| Crystal | Space group | Case | Method | Remark | Result | experiment |
|---|---|---|---|---|---|---|
| rock-salt terbium mononitride | - | -0.8% uniaxial strain along [111] | DFT (PBEsol) | doubtful | DOS within ~0.2 eV of E<sub>F</sub> 1.977 states/eV per atom; spin polarization around the Fermi energy -96.25 % | - |
| rock-salt zirconium mononitride | - | -2.4% uniaxial strain along [110], other dimensions held | rev-vdW-DF2 | - | computed band-gap energy 0.0 eV | unstrained ZrN (Fm-3m): band gap = 0 eV (a metal, no gap) |
| AsTaF<sub>8</sub> | Cmmm, #65 | at 1.5 GPa | PBE+D3(BJ) | - | unit-cell parameter a 5.789 angstrom; unit-cell edge length b 7.164 angstrom; unit-cell parameter c 6.770 angstrom; ρ 4.824 g/cm³; avg. NN distance r<sub>NN</sub> 1.905 angstrom; shortest Ta–neighbor distance in the first coordination shell 1.889 angstrom | - |
| Cd<sub>3</sub>B<sub>2</sub>Sn<sub>3</sub>C<sub>2</sub> | P-6m2, #187 | +1.6% biaxial strain in the (0001) plane | DFT (PBE) | doubtful | DOS within ~0.2 eV of E<sub>F</sub> 0.230 states/eV per atom | - |